DFT results

According to MS0, the hafnium zirconium oxide Hf$_3$ZrO (space group P1) has a density of states within about 0.4 eV of the Fermi level of 0.593 states/eV per atom. At the WC level, Tl substituting for Al (site 3 of 5) in La2GaAl7 (space group P-4m2) (14.3% Tl) shows a density of states within about 0.4 eV of the Fermi level of 0.530 states/eV per atom. At the HSE level, a neutral vacancy on the copper sublattice (V$_\text{Cu}$) in CaY$_2$Cu$_6$ intermetallic (space group P6/mmm) (27-atom cell) shows a density of states within about 0.4 eV of the Fermi level of 0.483 states/eV per atom. At the GGA-PBEsol level, the neutral oxygen interstitial (O$_\text{i}$) in copper zinc telluride Cu$_3$ZnTe$_4$ (space group P$\bar{4}$3m) (32-atom cell) shows a density of states within about 0.4 eV of the Fermi level of 0.501 states/eV per atom. At the DFT-LDA level, SrPt5 (space group P6/mmm) shows a density of states within about 0.4 eV of the Fermi level of 0.713 states/eV per atom. According to HSE, the molybdenum tin telluride Mo$_2$Sn$_3$Te$_{10}$ (space group C2/m) has a density of states within about 0.4 eV of the Fermi level of 0.437 states/eV per atom. According to GGA-PBEsol, a neutral vacancy on the tantalum sublattice (V$_\text{Ta}$) in zirconium tantalum silicide Zr$_3$TaSi$_2$ (space group Fmm2) (36-atom cell) has a density of states within about 0.4 eV of the Fermi level of 0.566 states/eV per atom. According to HSE, the lanthanum cobalt palladium carbide La$_2$CoPdC (space group P4/mmm) has a density of states within about 0.4 eV of the Fermi level of 0.408 states/eV per atom. According to r²SCAN, a neutral Te-on-Se antisite (site 3 of 7) in Pt5Se7Te3 (space group Cm) (45-atom cell) has a density of states within about 0.4 eV of the Fermi level of 0.299 states/eV per atom. At the HSE level, V2Pd3 (space group I4/mmm) shows a density of states within about 0.4 eV of the Fermi level of 0.681 states/eV per atom. According to r2SCAN+rVV10, Zr3Cr8Al (space group P3m1) has a density of states within about 0.4 eV of the Fermi level of 0.934 states/eV per atom. At the HSE06+D3(BJ) level, phosphorus replacing selenium (P$_\text{Se}$) in TaMo$_3$S$_7$Se (space group P3m1) (1 in 4) shows a density of states within about 0.4 eV of the Fermi level of 0.220 states/eV per atom. According to optPBE-vdW, the nickel boride NiB (space group Pnma) has a density of states within about 0.4 eV of the Fermi level of 0.442 states/eV per atom. According to r2SCAN+SOC, a neutral vacancy on the aluminum sublattice (V$_\text{Al}$) (site 1 of 3) in La$_2$Au$_3$AgAl$_4$ intermetallic (space group P$\bar{4}$m2) (30-atom cell) has a density of states within about 0.4 eV of the Fermi level of 0.544 states/eV per atom. At the r²SCAN level, aluminum replacing tin (Al$_\text{Sn}$) in L12 Pt$_3$Sn (1 in 8) shows a density of states within about 0.4 eV of the Fermi level of 0.355 states/eV per atom. At the GGA-PBEsol level, P substituting for O in Ba3NiN2O (space group P4/mmm) (1 in 4) (remark: doubtful: the moment doesn't fit the electron count, so bands are partly filled on this k-mesh) shows a density of states within about 0.4 eV of the Fermi level of 0.364 states/eV per atom, a spin polarisation near the Fermi level of 26.98 %, a net spin moment of the cell of 6.751 μB and a largest spin moment on one atom of 0.827 μB. At the GGA-PBEsol level, Al5GaN2As4 (space group Cm) shows a density of states within about 0.4 eV of the Fermi level of 0.137 states/eV per atom. According to HLE17, Mg3Pt4Zn (space group I4/mmm) has a density of states within about 0.4 eV of the Fermi level of 0.235 states/eV per atom. At the HSE12 level, MnCo2Ge (space group Fm-3m) shows a density of states within about 0.4 eV of the Fermi level of 0.390 states/eV per atom, a spin polarisation near the Fermi level of -49.74 % and a largest spin moment on one atom of 4.122 μB. Measurements on MnCo2Ge (Fm-3m) find an ordered moment of 3.25 μB (for Mn, XMCD). At the r²SCAN level, a neutral vacancy on the palladium sublattice (V$_\text{Pd}$) in L10 PdCd (32-atom cell) shows a density of states within about 0.4 eV of the Fermi level of 0.289 states/eV per atom. According to HISS, Sb substituting for Se in CuGePSe (space group R3m) (1 in 13) has a density of states within about 0.4 eV of the Fermi level of 0.124 states/eV per atom. At the r2SCAN+rVV10 level, a neutral Sb-on-Fe antisite in BaFe4Sb12 (space group Im-3) (34-atom cell) shows a density of states within about 0.4 eV of the Fermi level of 0.265 states/eV per atom, a spin polarisation near the Fermi level of -18.20 %, a net spin moment of the cell of 1.019 μB and a largest spin moment on one atom of 0.490 μB. At the r2SCAN+SOC level, B substituting for Te in Zr5Te4 (space group I4/m) (1 in 12) shows a density of states within about 0.4 eV of the Fermi level of 0.679 states/eV per atom. According to r²SCAN, Ge substituting for Al in La4AlSn3 (space group Pmm2) (1 in 4) has a density of states within about 0.4 eV of the Fermi level of 0.768 states/eV per atom.